Simulation summary

Zn<sub>3</sub>CdIn<sub>2</sub>P<sub>2</sub>N<sub>8</sub> in P1, #1 | WC | electron effective mass 0.24 electron masses
MgPbSnS<sub>3</sub> in P3m1, #156 | HSEsol | calculated band gap 0.47 eV
TiV2MoO6 in R3 | PET-OMat-S (machine-learned potential) | bulk modulus 175 GPa
wurtzite-stannite MgCu<sub>2</sub>SiS<sub>4</sub>, -1.2% biaxial strain in the (010) plane | HSE06 | calculated band gap 3.18 eV; vs measured: unstrained MgCu2SiS4 (orthorhombic, Pmn21): band gap = 3.2 eV
GaB<sub>2</sub>P<sub>3</sub> in P3m1, #156, +0.8% biaxial strain in the (0001) plane | PBEsol (remark: without LO-TO splitting) | highest zone-center phonon 751 cm⁻¹
CaPd<sub>2</sub>As<sub>2</sub>P<sub>2</sub> in Immm, #71 | optB86b-vdW | volume 21.0 Å³ per atom
PdTeO<sub>3</sub> in P2<sub>1</sub>/m, #11, +0.5% biaxial strain in the (001) plane | evGW0@r2SCAN | calculated band gap 2.04 eV
Zr<sub>2</sub>TaN<sub>3</sub> in Immm, #71 | HSE06 | density of states within about 0.2 eV of the Fermi level 0.294 states/eV per atom
Hf<sub>2</sub>ZrRuN<sub>4</sub> in P-6m2, #187 | r2SCAN | density of states within about 0.2 eV of the Fermi level 0.523 states/eV per atom
Mg₃AuN in Pm-3m, #221 | r2SCAN+SOC | volume 15.0 Å³ per atom
TiTaNbRh in F-43m, #216 | PBEsol (remark: doubtful) | mean Fermi velocity 3.089 10⁵ m/s
Sc<sub>3</sub>BiSeTe<sub>5</sub> in Cm, #8 | HISS | calculated smallest direct gap 1.684 eV
BaSbO3 in R-3, -2.25% biaxial strain in the (11-20) plane, other dimensions held | evGW@r2SCAN | calculated band gap 1.89 eV; vs measured: unstrained BaSbO3 (breathing-distorted cubic perovskite, Fm-3m): smallest direct gap = 2.54 eV (powder, 300 K, diffuse reflectance spectroscopy)
BaCaOS in P6<sub>3</sub>mc, #186 | BEEF-vdW (remark: without LO-TO splitting) | highest zone-center phonon 525 cm⁻¹
Rh<sub>2</sub>CuAl in P4/mmm, #123 | HSEsol | calculated band gap 0.00 eV
LaAgMoWO8 in I-4 | r2SCAN (remark: doubtful) | hole mass (harmonic mean over directions) 5.946 m_e